cubic nickel monoaluminide (NiAl) (P2_13) by PET-OMAD-S (machine-learned potential) (remark: without LO-TO splitting) -> highest optical phonon frequency at Γ 388 cm⁻¹
tetragonal Cd2ZnSeTe2 (I-4m2) by hybrid DFT (HSE06) (remark: without LO-TO splitting) -> highest optical phonon frequency at Γ 186 cm⁻¹
Rb2ZnH4 (I4/mmm) by DFT (r2SCAN) (remark: without LO-TO splitting) -> highest optical phonon frequency at Γ 1122 cm⁻¹
Cd2Zn3STe4 (R3m) by DFT (r2SCAN) (remark: without LO-TO splitting) -> highest optical phonon frequency at Γ 307 cm⁻¹
anticotunnite magnesium germanide by PET-OMAD-S (machine-learned potential) (remark: without LO-TO splitting) -> highest optical phonon frequency at Γ 289 cm⁻¹
monoclinic RuPSe (P2_1/c) by optPBE-vdW (remark: without LO-TO splitting) -> highest optical phonon frequency at Γ 365 cm⁻¹
orthorhombic gallium sesquisulfide (Ga2S3) (Pbcn) by DFT (PBEsol) (remark: without LO-TO splitting) -> highest optical phonon frequency at Γ 387 cm⁻¹ [experiment: Ga2S3 (Cc): highest zone-centre phonon 411 cm⁻¹ (powder, infrared spectroscopy)]
CdHgS2 (C2), -1.2% biaxial strain in the (010) plane by DFT (PBEsol) (remark: without LO-TO splitting) -> highest optical phonon frequency at Γ 325 cm⁻¹
ZrScRh10 (C2/m) by DFT (PBEsol) (remark: without LO-TO splitting) -> highest optical phonon frequency at Γ 254 cm⁻¹
tetragonal potassium azide (KN3) (P4/mmm) by PET-OMat-S (machine-learned potential) (remark: without LO-TO splitting) -> highest optical phonon frequency at Γ 2183 cm⁻¹ [experiment: KN3 (I4/mcm): highest zone-centre phonon 2002 cm⁻¹ (infrared)]
In4Ga2As3Sb3 (P3m1), -1% uniaxial strain along [1-100] by DFT (PBEsol) (remark: without LO-TO splitting) -> highest optical phonon frequency at Γ 242 cm⁻¹
L12-ordered Fe3Pt by MEAM (force field) (remark: without LO-TO splitting) -> highest optical phonon frequency at Γ 230 cm⁻¹
trigonal KAgSnF6 (P312) by DFT (r2SCAN) (remark: without LO-TO splitting) -> highest optical phonon frequency at Γ 557 cm⁻¹
quicklime (CaO), under 8 GPa pressure by DFT (LDA) (remark: without LO-TO splitting) -> highest optical phonon frequency at Γ 331 cm⁻¹ [experiment: CaO (Fm-3m) at ambient pressure: highest zone-centre phonon 295 cm⁻¹ (infrared dielectric response)]
SbGa3NAs3 (Pm) by DFT (PBEsol) (remark: without LO-TO splitting) -> highest optical phonon frequency at Γ 559 cm⁻¹
monoclinic InGaBAlP4 (Pm), -3.6% [001] uniaxial strain by DFT (PBEsol) (remark: without LO-TO splitting) -> highest optical phonon frequency at Γ 657 cm⁻¹
rhombohedral Cd3HgS2Te2 (R3m) by PET-OMAD-S (machine-learned potential) (remark: without LO-TO splitting) -> highest optical phonon frequency at Γ 274 cm⁻¹
D03 Fe3Ge, +2% (110) biaxial strain by DFT (PBEsol) (remark: without LO-TO splitting) -> highest optical phonon frequency at Γ 271 cm⁻¹
rhombohedral K3RbBeAs2 (R3m) by DFT (r2SCAN) (remark: without LO-TO splitting) -> highest optical phonon frequency at Γ 786 cm⁻¹
Cd5Hg3S8 (P3m1) by Stillinger-Weber (force field) (remark: without LO-TO splitting) -> highest optical phonon frequency at Γ 378 cm⁻¹
trigonal InAl2NP2 (P3m1), under 4 GPa pressure by DFT (r2SCAN) (remark: without LO-TO splitting) -> highest optical phonon frequency at Γ 723 cm⁻¹
monoclinic BaHfP2O8 (C2/m), -1.5% [001] uniaxial strain by DFT (PBEsol) (remark: without LO-TO splitting) -> highest optical phonon frequency at Γ 1177 cm⁻¹
cubic AuZnGe (F-43m) by AM05 (remark: without LO-TO splitting) -> highest optical phonon frequency at Γ 157 cm⁻¹
cubic HgRhNiIn (F-43m) by rVV10 (remark: without LO-TO splitting) -> highest optical phonon frequency at Γ 164 cm⁻¹